Simulation summary

[WC] YGa2, (11-20) film, about 13 Å thick, with Si for the outermost Ga: electronic DOS in a window of about ±0.2 eV centered on the Fermi energy = 0.475 states/eV per atom
[GFN1-xTB (tight binding)] zinc-blende GaAs in F-43m: volume = 24 Å³/atom [experiment: volume 22.59 Å³/atom (diffraction)]
[r²SCAN] Mo1 N6 Ti5(100) surface in C2/m, slab thickness = 8.9 Å: work function φ = 3.2 eV
[GGA-PBEsol] germanium diselenide, 2D form: unit-cell parameter a = 3.570 Å, vertical height h between the lowest and highest atoms = 3.005 Å
[GGA-PBE] ordered Na0.5Li0.5NbO3 in R3: bulk modulus K = 78 GPa
[r2SCAN+rVV10] WMoO6 in Pmn21, sheet, 1 layer (remark: doubtful: it includes the strain energy of another functional's geometry): energy of cleavage = 0.4 J/m^2
[EAM (force field)] Al1 Cu1 in Pm-3m: volume = 14 Å³/atom [experiment: Al1 Cu1 (C2/m): volume 14.03 Å³/atom (diffraction)]
[GGA-PBE] SnSi2C3 in Imm2: unit-cell parameter a = 3.241 Å, unit cell dimension b = 9.766 Å, lattice parameter c = 4.621 Å
[DFT-LDA] molybdenum phosphide(10-10) surface in P6_3/mmc, slab thickness = 5.5 Å: avg. NN distance rNN = 2.384 Å, slab thickness between the outermost nuclei = 4.649 Å, minimum interatomic distance = 2.360 Å
[r²SCAN] Hf1 O1 Te1(11-20) surface in P3m1, slab thickness = 3.5 Å: IP = 6.2 eV
[GGA-PBEsol] Co3Pd in Imm2: unit-cell parameter a = 2.576 Å, unit cell dimension b = 8.209 Å, lattice parameter c = 4.402 Å, ρ_calc = 10.10 g/cm^3, avg. NN distance rNN = 2.485 Å, minimum interatomic distance = 2.475 Å
[GGA-PBEsol] Si3Ge2Sn in P3m1: theoretical energy of the lowest unoccupied state relative to the highest occupied state = 0.152 eV